Computed values

Within r2SCAN+rVV10, C10H8Br2N2Zn (space group C2/c, monoclinic) is found to have a volume of 12.5 Å³ per atom. Experiment gives it a volume of 13.24 Å³/atom (232 K, diffraction).
Within r2SCAN, LaY2Ge4 (space group Immm, orthorhombic) is found to have a states at the Fermi level of 0.39 per eV per atom.
Within r2SCAN, CaY2Zn3 (space group P4/mmm, tetragonal) is found to have an elastic constant (C11) of 84.6 GPa, an elastic constant (C12) of 37.2 GPa, an elastic constant (C13) of 37.4 GPa, an elastic constant (C33) of 86.2 GPa, an elastic constant (C44) of 42.2 GPa and an elastic constant (C66) of 44.2 GPa.
IrPd4In5 (space group P4/mmm, tetragonal) was studied in r2SCAN, where its electrons per atom (filled shells, In 5p) equals 2.1 and its band centre from the Fermi level (filled shells, In 5p) equals -4.14 eV.
Within r2SCAN, ScTaRh6 (space group Fm-3m, cubic) is found to have a unscreened plasma energy of free electrons of 6.01 eV, a lowest plasmon of 9.91 eV, a plasmonic quality −ε1/ε2 at 633 nm of 0.19, a sunlight absorbed by an opaque piece of 35 %, a daylight through a 10 nm film of 16 % and a mean interband ε2 from 800 to 2500 nm of 42.
K3PO4 (space group Pnma) was studied in r2SCAN, where its shear modulus equals 21.2 GPa, its Young's modulus equals 54.5 GPa, its Poisson ratio equals 0.29, its density equals 2.63 g/cm³, its hydrostatic bulk modulus equals 42.6 GPa and its universal anisotropy index equals 0.23. In the lab, it shows a density of 2.56 g/cm³ (298 K).
Within r2SCAN, Zr4Fe2Al5 (space group P2/m, monoclinic) is found to have a net magnetic moment of 0.26 μB per atom.
AgRh5Se8 (space group F-43m, cubic) was studied in r2SCAN, where its mean Bader basin volume (Ag) equals 22.1 Å³, its mean Bader basin volume (Rh) equals 16.8 Å³ and its mean Bader basin volume (Se) equals 22.5 Å³.
TaNiIr (space group P63/mmc) was studied in r2SCAN, where its formation energy equals -0.52 eV per atom.
Within HSE06, Y4Sb3As (space group Cmmm, orthorhombic) is found to have a calculated band gap of 0.00 eV.
Within r2SCAN, Mn4Ni15In (space group P4/mmm, tetragonal) is found to have an electrons per atom (filled shells, Mn 3d) of 5.7, a band centre from the Fermi level (filled shells, Mn 3d) of -2.51 eV, an electrons per atom (filled shells, Ni 3d) of 8.8, a band centre from the Fermi level (filled shells, Ni 3d) of -2.03 eV, an electrons per atom (filled shells, In 5s) of 1.3 and a band centre from the Fermi level (filled shells, In 5s) of -6.82 eV.
Hf2Ti4Ge3C3 (space group C2/c, monoclinic) was studied in r2SCAN, where its formation energy equals -0.89 eV per atom.
Within r2SCAN shifted to the HSE06 gap, FeGeOSe (space group P212121, orthorhombic) is found to have a refractive index at 589 nm (along a) of 3.65, a refractive index at 589 nm (along b) of 3.41 and a refractive index at 589 nm (along c) of 3.80.
Within r2SCAN+rVV10, Fr2TlScBr6 (space group Fm-3m, cubic) is found to have a highest NQR line (Br) of 49.4 MHz.
La3FeAl3Ge2 (space group P-62m, hexagonal) was studied in r2SCAN, where its quadrupole coupling size (Ge) equals 56.3 MHz and its highest NQR line (Ge) equals 9.38 MHz.
Within r2SCAN, NiAuZn3 (space group P21/m, monoclinic) is found to have a width of hyperbolic range of 0.00 eV and a mean interband ε2 from 800 to 2500 nm of 36.
Within HSE06, LaSnTe3 (space group C2/m, monoclinic) is found to have a calculated least direct gap of 0.52 eV, a calculated band gap with spin-orbit coupling of 0.31 eV and a calculated least direct gap with spin-orbit coupling of 0.48 eV.
Within r2SCAN, MgPdAuGa (space group F-43m, cubic) is found to have a states at Fermi level with spin-orbit coupling of 0.29 per eV per atom.
LiSr2TcO6 (space group P21/c, monoclinic) was studied in r2SCAN, where its volume equals 12.1 Å³ per atom.
Within r2SCAN, NaCuTiTeSe2 (space group P21/m, monoclinic) is found to have a nearest neighbours (Cu–Se) of 2.39 Å, a nearest neighbours (Ti–Se) of 2.58 Å, a nearest neighbours (Cu–Te) of 2.59 Å and a nearest neighbours (Na–Se) of 2.98 Å.
Ba2AgAu2 (space group P4/mbm, tetragonal) was studied in r2SCAN, where its volume equals 31.1 Å³ per atom.
Within r2SCAN, Hf3SnC (space group Cmcm, orthorhombic) is found to have an absorption of a small sphere in water (400 to 700 nm) of 14 μm²/μm³ and an absorption of a small sphere in water (700 to 1350 nm) of 6.2 μm²/μm³.
Within r2SCAN, LaSc2Mg9 (space group R-3m) is found to have a net magnetic moment of 0.00 μB per atom.
Within r2SCAN, SrAu9Sn2 (space group R-3m, rhombohedral) is found to have a field gradient Vzz (Sr) of 5.83 ×10²¹ V/m², a field gradient's asymmetry (Sr) of 0.00, a quadrupole coupling size (Sr) of 43.0 MHz, a highest NQR line (Sr) of 7.16 MHz, a field gradient Vzz (Sn) of -1.32 ×10²¹ V/m² and a field gradient's asymmetry (Sn) of 0.27.
Within r2SCAN, Cu5Au5Zn2 (space group C2/m, monoclinic) is found to have a states at Fermi level with spin-orbit coupling of 0.28 per eV per atom.
Within r2SCAN, MgNbRh2 (space group I4/mmm) is found to have a resistivity times mean free path along worst axis of 55.7 ×10⁻¹⁶ Ω m².
Ca2TiIr3Ge4 (space group P-4m2, tetragonal) was studied in r2SCAN, where its electrons per atom (filled shells, Ge 4p) equals 3.0 and its band centre from the Fermi level (filled shells, Ge 4p) equals -3.58 eV.
CrTiNbO6 (space group P42nm, tetragonal) was studied in r2SCAN+U, where its Curie Weiss temperature equals -18 K.
La2Ir3Ga (space group R-3m, rhombohedral) was studied in r2SCAN, where its shear modulus equals 47.3 GPa, its Young's modulus equals 129 GPa, its Poisson ratio equals 0.36, its density equals 13.4 g/cm³, its hydrostatic bulk modulus equals 152 GPa and its universal anisotropy index equals 1.9.
Ba2MgH6 (space group P-3m1, trigonal) was studied in r2SCAN with spin–orbit coupling, where its valence spin splitting equals 0.00 meV, its valence spin splitting coefficient α equals 0.00 eV Å, its conduction spin splitting equals 0.00 meV and its conduction spin splitting coefficient α equals 0.00 eV Å.
HgGeSe (space group P3m1, trigonal) was studied in HSE06, where its calculated least direct gap equals 1.37 eV, its calculated band gap with spin-orbit coupling equals 0.21 eV and its calculated least direct gap with spin-orbit coupling equals 1.31 eV.
C24H48N2O2 (space group P-1, triclinic) was studied in r2SCAN+rVV10, where its nearest neighbours (H–N) equals 1.02 Å, its nearest neighbours (H–O) equals 1.02 Å and its nearest neighbours (C–H) equals 1.09 Å.